Simulation summary

[r2SCAN+D3(BJ)] 1T-niobium(IV) telluride (space group P-3m1), uniaxial [1-100] strain of -0.5% (remark: without LO-TO splitting): highest zone-center phonon frequency = 266 cm-1; vs measured: unstrained NbTe2 (monoclinic distorted 1T, C2/m): highest zone-centre phonon 254.1 cm⁻¹ (Raman spectroscopy)
[PBE0] Cs2CdCl2Br2 (space group I4/mmm) (remark: without LO-TO splitting): highest zone-center phonon frequency = 191 cm-1
[MACE-MPA-0 (machine-learned potential)] CrC (chromium monocarbide) (space group Fm-3m) (remark: without LO-TO splitting): highest zone-center phonon frequency = 187 cm-1
[PET-MAD-S 1.6 (machine-learned potential)] Zn2CdAl2 (space group I4/mmm) (remark: without LO-TO splitting): highest zone-center phonon frequency = 326 cm-1
[MACE-MPA-0 (machine-learned potential)] Mn4Al3Si (space group P4/mmm), (001) plane strained biaxially by +0.75% (remark: doubtful: it relaxed to a cell whose proportions differ from the given one's by over 8%; without LO-TO splitting): highest zone-center phonon frequency = 280 cm-1
[PET-OMat-S (machine-learned potential)] CuAl3P2S2 (space group P-4m2) (remark: without LO-TO splitting): highest zone-center phonon frequency = 468 cm-1
[SevenNet-l3i5 (machine-learned potential)] Nb3Ru4Cu (space group I4/mmm), (001) plane strained biaxially by -2.4% (remark: without LO-TO splitting): highest zone-center phonon frequency = 226 cm-1
[SevenNet-l3i5 (machine-learned potential)] Ta4SiC2Sb (space group P-6m2) (remark: without LO-TO splitting): highest zone-center phonon frequency = 527 cm-1